Simulation summary

[TM] Y2SnC [P63/mmc, #194], -2.4% strain applied along the [11-20] axis: mean density of states in a window of roughly ±0.2 eV centred on EF = 0.374 states/eV per atom
[r2SCAN] cubic MgTi2O4, -2.4% strain applied along the [111] axis: cell length a = 8.441 Å, mass density = 4.068 g/cm3, average nearest-neighbour interatomic distance = 1.972 Å, distance from titanium to the closest atom in its first coordination shell = 2.044 Å, longest Ti–X distance (X = first-shell neighbor) = 2.050 Å, mean transverse strain ε_trans = 0.811 % [experiment: unstrained MgTi2O4 (spinel, Fd-3m): a = 8.474 Å (powder), density = 4.05 g/cm³ (pycnometry)]
[HSE06] MoPd8 [I4/mmm, #139], under biaxial strain of +1.5% in the (001) plane (remark: doubtful: the average over energy may be far from the value at the Fermi level itself, and can even change the other way): mean density of states in a window of roughly ±0.2 eV centred on EF = 0.513 states/eV per atom
[r2SCAN] LaCoPtSi2 [P4/nmm, #129]: atomic volume = 17.3 Å³ per atom
[PBEsol] Na2CO3 [P63/mmc], -1% biaxial strain in the (0001) plane: atomic volume = 12.1 Å³ per atom [experiment: unstrained Na2CO3 (C2/m): volume = 11.52 Å³/atom (diffraction)]
[rVV10] cobalt(II) oxide [F-43m, #216], two-up, two-down spin sequence: mean density of states in a window of roughly ±0.4 eV centred on EF = 0.552 states/eV per atom, maximum local spin moment = 2.036 Bohr magnetons [experiment: CoO (NaCl type, Fm-3m): ordered moment = 3.8 μB (for Co, extrapolated to 0 K)]
[MACE-MPA-0 (machine-learned potential)] CoPdNi [Imm2], -1.6% biaxial strain in the (001) plane: atomic volume = 12.4 Å³ per atom
[r2SCAN+rVV10] Ta2WVTe8 [P3m1, #156], (0001)-plane biaxial strain: +1.6%, cell clamped out of plane: theoretical band gap Eg = 0.00 eV
[Stillinger-Weber (force field)] Cd2STe [R3m, #160]: atomic volume = 29.1 Å³ per atom
[G0W0+BSE] cinnabar-type HgSe [P3221]: median optical transition energy = 3.992 eV
[r2SCAN+D3(BJ)] C12H11Cl3CoN6 [P-1, #2], under 2 GPa: atomic volume = 10.4 Å³ per atom [experiment: C12H11Cl3CoN6 (P-1) at ambient pressure: volume = 11.87 Å³/atom (100 K, diffraction)]
[MS1] TaW2Mo5 [P42/mmc, #131]: ΔEf = -0.08 eV atom⁻¹